When the (110) surface of Ca2Ti2MnO8 (space group C2/m) (15.6 Å film) is calculated with B3LYP, the theoretical VBM–CBM gap is 4.22 eV.
When Mn substituting for Fe in Fe2B (space group I4/mcm) (6.25% Mn) is calculated with GGA-PBEsol, the mean density of states in a window of roughly ±0.4 eV centred on E_F is 0.903 states/eV per atom, the spin polarization near the Fermi level is -0.87 %, the M_tot per cell is 24.29 μB and the maximum spin magnetic moment on a single atom is 1.696 μB.
When ordered BiTa0.5Nb1.5Ge2Sb (space group I4mm) is calculated with PET-OMat-S (machine-learned potential), the Hill shear modulus is 68.07 GPa, the Hill-averaged Young's modulus is 170.9 GPa, the maximum zone-centre phonon frequency ω_max of the modelled cell is 239.5 cm⁻¹, the ΔH_mix relative to BiNb2Ge2Sb (P4mm) and BiTa2Ge2Sb (P4mm) is -3.355 meV atom⁻¹, the Hill-averaged Poisson ratio is 0.255 and the polycrystalline longitudinal sound velocity is 4.621 km/s.
When a (11-20)-oriented ZnCd2STe2 surface (space group P3m1) (slab thickness = 8.6 Å) is calculated with LDA, the ionization potential (IP) is 5.58 eV.
When a neutral tellurium-on-zinc antisite defect (Te_Zn) in ZnLaCsTe3 (space group Cmcm) (36-site supercell, all Δμ = 0 relative to the elemental phases) is calculated with PET-OMat-S+D3(BJ) (machine-learned potential), the E_form is 1.90 eV.
We ran r²SCAN on a (010)-oriented TiHf2C3 surface (space group Immm) (slab thickness = 4.5 Å) (remark: doubtful: it includes the strain energy of another functional's geometry) and found that its surface energy per unit area is 1.88 J m-2.
We ran GGA-PBEsol on a (11-20)-oriented PtK2C2 surface (space group P-3m1) (slab thickness = 10.2 Å) and found that its theoretical direct band gap is 0.605 eV.
Experimentally, FeAsS (P21/c) has a volume of 14.62 Å³/atom (diffraction). When FeAsS (space group P21/c) is calculated with PET-MAD-S 1.6 (machine-learned potential), the mean atomic volume is 14.2 Å³ per atom.
We ran HSE06@PBE on AlInO3 (space group C2/m) and found that its theoretical largest energy gap near the Fermi level is 3.995 eV and its theoretical energy of the lowest unoccupied state relative to the highest occupied state is 3.995 eV.
We ran r²SCAN on a tungsten atom occupying an antimony lattice site (W_Sb) in CsSbO3 (space group Pm-3m) (1/8 substitution) (remark: doubtful: two programs disagree under PBEsol) and found that its per-atom volume change ΔV/V_0 is 1.239 %.
We ran PBE+D3(BJ) on a neutral arsenic-on-selenium antisite defect (As_Se) (site 1 of 2) in a sheet of As2Se3 (30-site supercell) and found that its electron affinity χ is 4.71 eV.
When ordered Ti3Ta0.5Nb0.5Si4 (space group Cmmm) is calculated with revTPSS, the mean density of states in a window of roughly ±0.4 eV centred on E_F is 0.573 states/eV per atom.
We ran LDA (VWN) on a tantalum atom occupying a tungsten lattice site (Ta_W) in WGeSi (space group I4mm) (doped with 20% tantalum) and found that its mean density of states in a window of roughly ±0.4 eV centred on E_F is 0.253 states/eV per atom.
When TiSiO4 (space group P321) is calculated with GGA-PBEsol, the theoretical largest energy gap near the Fermi level is 3.718 eV and the theoretical energy of the lowest unoccupied state relative to the highest occupied state is 3.718 eV.
When a (10-10)-oriented InSc2N3 surface (space group P-3m1) (slab thickness = 11.3 Å) is calculated with r²SCAN, the ionization potential (IP) is 3.77 eV.
We ran PBE+D3(BJ) on a neutral S-on-Sn antisite in TiSnS3Se (space group P3m1) (24-atom cell, from the pure elements) and found that its E_form is 2.54 eV.